Computed values

When Cu2NF (P-4m2) (+1.5% biaxial strain in the (001) plane) is calculated with DFT-PBE, the mean atomic volume is 12.3 Å3/atom. We ran PET-OMat-S (machine-learned potential) on tungsten oxide (WO3) (Pm-3m) (ε_biax = -0.75% in the (001) plane) and found that its mean atomic volume is 14.1 Å3/atom. When unstrained WO3 (P21/c) is measured, the volume is 13.24 Å³/atom (diffraction). When B1 KCl is calculated with DFT (LDA), the mean atomic volume is 28.3 Å3/atom. As measured, KCl (Fm-3m) has a volume of 30.94 Å³/atom (diffraction). We ran PET-OMat-S (machine-learned potential) on MgSc2S4 (Fd-3m) (started as I41/amd) and found that its mean atomic volume is 21.9 Å3/atom. In the lab, MgSc2S4 (Fd-3m) shows a volume of 21.43 Å³/atom (diffraction). We ran DFT-PBEsol on the Fe-Co-Ni compound Fe7Co4Ni3 (P4/mmm) (8 GPa) and found that its mean atomic volume is 10.6 Å3/atom. When Sc4InBP6 (P3m1) is calculated with PET-OMat-S (machine-learned potential), the mean atomic volume is 22.6 Å3/atom. When magnesium nickel tin hydride (MgNiSn2H6) (Amm2) is calculated with rev-vdW-DF2, the mean atomic volume is 12.3 Å3/atom. We ran GFN1-xTB (tight binding) on In3PAs2 (P63mc) and found that its mean atomic volume is 27.5 Å3/atom. We ran DFT-PBE on the Ti-Rh-Al compound TiRh2Al (P4/mmm) and found that its mean atomic volume is 14.3 Å3/atom. We ran DFT-PBE on the Ta-W compound TaW (Cmmm) and found that its mean atomic volume is 17.0 Å3/atom. When tin zirconium sulfide (SnZrS4) (P-3m1) is calculated with DFT (LDA), the mean atomic volume is 21.2 Å3/atom. We ran DFT-PBE on MgSe (R3m) and found that its mean atomic volume is 26.9 Å3/atom.